Compound & Space group & Case & Method & Remark & Result & experiment \\
\hline
CuAlAsI & R3m & - & r²SCAN+D3(BJ) & - & average DOS within approximately ±0.2 eV of the Fermi level 0.329 states/eV per atom; mean Fermi velocity ⟨vF⟩ 7.543 10⁵ m/s & - \\
Ti4Cr2AlSn & R-3m & - & SevenNet-l3i5 (machine-learned potential) & - & B0 154 GPa & - \\
HfZrGe2O8 & I-4m2 & biaxially strained by -3% in the (001) plane & DFT-PBEsol & - & volume per atom 11 Å3/atom & - \\
Pb6SSe3Te2 & Pm & - & DFT-PBEsol & - & volume per atom 30 Å3/atom & - \\
ordered TiS1.75Se0.25 & R3m & - & B3LYP & doubtful: the step to a band edge, which was taken from another method's bands, may not hold here & calculated direct band gap 0.736 eV & - \\
Cd2Al3InSe8 & C2 & - & PET-MAD-S 1.6 (machine-learned potential) & without LO-TO splitting & highest Γ-point phonon frequency 383 1/cm & - \\
MnFePtNi & P4mm & - & DFT (LDA) & - & volume per atom 12 Å3/atom & - \\
CdSc2O4 & Fd-3m & - & DFT (LDA) & doubtful & hole conductivity effective mass (directional harmonic mean) 0.866 m₀ & - \\
Ta3WC4 & C2/c & - & MACE-MPA-0 (machine-learned potential) & - & E_form -0.4 eV per atom & - \\
CrSBr (chromium sulfide bromide) & Pmmn & ferromagnetic order & DFT (r2SCAN) & - & largest local spin magnetic moment μ_spin 2.883 μB & CrSBr (orthorhombic FeOCl-type, Pmmn): ordered moment = 3.09 μB (for Cr, 1.8 K, neutron powder diffraction) \\
Co4Fe2InGe & P4/nmm & - & PET-OMat-S (machine-learned potential) & without LO-TO splitting & highest Γ-point phonon frequency 272 1/cm & - \\
PbGe2SnTe5 & P3m1 & ordered, space group P3m1, 10% unlike pairs & MS2 & - & average DOS within approximately ±0.4 eV of the Fermi level 0.511 states/eV per atom & - \\
HfSi2 (hafnium disilicide) & P6/mmm & - & PET-MAD-S 1.6 (machine-learned potential) & - & E_form -0.2 eV per atom & - \\
Cd2AsBr & P3m1 & +1% biaxial strain in the (0001) plane, other dimensions held & DFT-PBEsol & - & average nearest-neighbor distance 2.641 angstrom; shortest center-to-vertex distance in the Cd coordination polyhedron 2.543 angstrom; maximum first-shell bond length around cadmium 2.596 angstrom & - \\
GdAlO3 (gadolinium aluminate) & R-3c & - & DFT-PBEsol & - & ρ 7.538 g/cc; average nearest-neighbor distance 1.969 angstrom; unit cell dimension a 5.284 angstrom; cell parameter along the c axis 12.69 angstrom; ⟨dNN⟩ (Gd site, 12-fold coordination) 2.637 angstrom & GdAlO3 (perovskite, Pnma): density = 7.44 g/cm³ (from unit-cell volume) \\
Na2PdC2 & P-3m1 & biaxially strained by +1.2% in the (0001) plane & DFT-PBEsol & - & elastic strain energy 0.942 meV per atom; mean in-plane stress (negative in compression) 0.752 GPa & - \\
ordered Hf0.5Ti0.5Si & Pmc21 & -1.2% [100] uniaxial strain & DFT-PBEsol & - & average DOS within approximately ±0.2 eV of the Fermi level 0.288 states/eV per atom; elastic strain energy 1.596 meV per atom; uniaxial stress σ (positive in tension) -2.430 GPa & - \\
L10 iron palladium & - & ferromagnetic order & r²SCAN+rVV10 & - & average DOS within approximately ±0.4 eV of the Fermi level 0.605 states/eV per atom; spin polarization near the Fermi level -58.95 %; largest local spin magnetic moment μ_spin 3.177 μB & FePd (P4/mmm): ordered moment = 3.01 μB (for Fe, extrapolated from room temperature to 0 K, by neutron diffraction) \\
AlB5N6 & Amm2 & - & PBE+D2 & doubtful: it includes the strain energy of another functional's geometry & E_form -1.0 eV per atom & - \\
Ge2Si & Fm-3m & on the lattice of Ni2Si & DFT-PBE & - & average nearest-neighbor distance 2.303 angstrom; ⟨dNN⟩ (Ge site, 4-fold coordination) 2.303 angstrom & - \\
AgCuIn2 & P4mm & - & rev-vdW-DF2 & - & average DOS within approximately ±0.2 eV of the Fermi level 0.368 states/eV per atom & - \\
RuIr3O8 & R-3 & -2.4% biaxial strain in the (0001) plane & DFT-PBE & - & volume per atom 10 Å3/atom & - \\
VWO5 & Pmn21 & - & DFT (r2SCAN) & - & average DOS within approximately ±0.4 eV of the Fermi level 0.094 states/eV per atom; spin polarization near the Fermi level 60.26 %; largest local spin magnetic moment μ_spin 0.908 μB & - \\
ordered Ge0.5Sn0.5N & R-3m & external pressure of 7.5 GPa & r²SCAN+rVV10 & - & volume per atom 12 Å3/atom & - \\
Mg2Cd2SeTe3 & Fmm2 & - & GLLB-SC & - & hole conductivity effective mass (directional harmonic mean) 0.377 m₀ & - \\
Ca2ZrTiO6 & Amm2 & - & GW (G₀W₀@PBE) & - & calculated direct band gap 4.749 eV & - \\
Zn2Hg6SeSTe6 & R3m & - & PET-OMat-S (machine-learned potential) & - & B0 37 GPa & - \\
ordered TiGe0.5Si1.5 & P2/c & biaxially strained by +1% in the (001) plane & PET-OMAD-S (machine-learned potential) & - & volume per atom 14 Å3/atom & - \\
δ-tungsten mononitride & P-6m2 & - & DFT (r2SCAN) & - & volume per atom 10 Å3/atom & volume = 10.23 Å³/atom (diffraction) \\
InB3N4 & P3m1 & - & DFT-PBE & - & average DOS within approximately ±0.2 eV of the Fermi level 0.164 states/eV per atom & - \\
Ti3HfCN3 & R3m & - & optB88-vdW & - & volume per atom 10 Å3/atom & - \\
rutile NiF2 & P42/mnm & - & PBEsol+U & - & calculated band gap Eg 4.0 eV & band gap = 9.0 eV \\